Computed values

[r2SCAN] tetragonal LaCoCuP2 (space group I-4m2): V/N = 16.7 Å³ per atom
[r²SCAN+U] rhombohedral Bi2MnPdO6 (space group R3): rigidity modulus = 45.3 GPa, E-modulus = 119 GPa, Poisson coefficient = 0.32, calculated density = 8.69 g/cm³, B = 104 GPa, universal anisotropy factor AU = 0.41
[r2SCAN] K3TlSc2O6 (space group C2/m): potassium 3p occupation number per atom = 6.0, occupied K 3p band center relative to the valence band maximum = -12.29 eV, thallium 6s occupation number per atom = 0.9, occupied Tl 6s band center relative to the valence band maximum = -5.03 eV, thallium 6p occupation number per atom = 0.7, occupied Tl 6p band center relative to the valence band maximum = -2.41 eV
[r2SCAN] NiRhCu4 (space group P4/mmm): L* (CIELAB colour) = 84, a* value = 0.00, CIELAB b* (+ yellow, − blue) = 5, chroma C* = 5
[r2SCAN] Bi2MoO6 (space group I-42m): calculated lowest direct bandgap including spin-orbit interaction = 2.63 eV
[r2SCAN] hexagonal ZrAgSi (space group P-6m2): reflectance at 450 nm = 47 %, reflectance at 550 nm = 51 %, reflectance at 633 nm = 51 %, reflectance at 650 nm = 52 %
[r2SCAN] orthorhombic NbZnAl (space group Imma): absorptive part ε2 of the interband dielectric function averaged from 800 to 2500 nm = 34
[r2SCAN] tetragonal ErAu2 (space group I4/mmm): ⟨V_Bader⟩(Er) = 14.4 Å³, ⟨V_Bader⟩(Au) = 23.1 Å³
[r²SCAN+rVV10] tetragonal Rb2PtI4Br2 (space group I4/mmm): rubidium 4p occupation number per atom = 6.0, occupied Rb 4p band center relative to the valence band maximum = -10.22 eV, platinum 5d occupation number per atom = 8.4, occupied Pt 5d band center relative to the valence band maximum = -3.81 eV, iodine 5p occupation number per atom = 5.3, occupied I 5p band center relative to the valence band maximum = -1.79 eV
[r2SCAN] tetragonal MnFe3N4 (space group I-42m): magnetization M = 0.10 Bohr magnetons per atom
[r2SCAN] rhombohedral Rb2Pd3PtO6 (space group R-3m): absolute value of the nuclear quadrupole coupling constant of oxygen = 3.30 MHz, highest O NQR frequency = 0.873 MHz
[r²SCAN+rVV10] AuCl3 (space group P21/c): electron density-of-states effective mass = 4.8 m0, effective DOS Nc (T = 300 K) = 2.6e+20 cm⁻³, E_CB2 − E_CB1 = 0.00 eV, hole effective mass mh* = 3.4 m0, mdh* = 7.7 m0, 300 K effective density of valence-band states NV = 5.4e+20 cm⁻³
[r2SCAN] tetragonal Sc6MgIn (space group P4/mmm): logarithmic volume derivative of the magnetic moment = 0.47, B = 58.2 GPa
[r²SCAN+rVV10] rhombohedral TaP2Se6 (space group R3): C15 = 3.3 GPa
[HSE06] trigonal NiMnSe2 (space group P-3m1): calculated band gap Eg = 1.30 eV
[r2SCAN] Ti6Sb2S (space group P-62m): nearest-neighbour bond length d(Ti–S) = 2.44 angstrom, nearest-neighbour bond length d(Ti–Sb) = 2.77 angstrom
[r2SCAN] orthorhombic Mg2Zn5Ga4 (space group Immm): resistivity × MFP, worst axis = 17.4 ×10⁻¹⁶ Ω m²
[r2SCAN] orthorhombic Sr3Cu6P5 (space group Pmmn): copper 3d occupation number per atom = 9.7, EF-referenced center of mass of the occupied Cu 3d partial DOS = -3.21 eV, phosphorus 3p occupation number per atom = 4.4, EF-referenced center of mass of the occupied P 3p partial DOS = -3.24 eV
[r²SCAN+rVV10] rhombohedral La2GeTe (space group R-3m): imaginary part of the dielectric constant due to interband transitions at 0.5 eV = 16, imaginary part of the dielectric constant due to interband transitions at 0.75 eV = 13, imaginary part of the dielectric constant due to interband transitions at 1 eV = 12, imaginary part of the dielectric constant due to interband transitions at 1.25 eV = 12, imaginary part of the dielectric constant due to interband transitions at 1.5 eV = 12, imaginary part of the dielectric constant due to interband transitions at 2 eV = 6.7
[r²SCAN+U] rhombohedral Mg2MnSnO6 (space group R3): E_form = -2.35 eV/atom
[r2SCAN] tetragonal Ti4FeRu5 (space group P4/mmm): resistivity × MFP, worst axis = 44.2 ×10⁻¹⁶ Ω m²
[r²SCAN+rVV10] triclinic C6H5O2N (space group P-1): V/N = 9.1 Å³ per atom [experiment: volume 9.83 Å³/atom (293 K, diffraction)]
[GW (G₀W₀@r²SCAN)] tetragonal LiHgPO4 (space group P-421m): calculated band gap Eg = 4.66 eV
[r2SCAN] orthorhombic SrPdGa2Ge (space group Imm2): ⟨V_Bader⟩(Sr) = 18.5 Å³, ⟨V_Bader⟩(Pd) = 22.1 Å³, ⟨V_Bader⟩(Ga) = 18.6 Å³, ⟨V_Bader⟩(Ge) = 22.5 Å³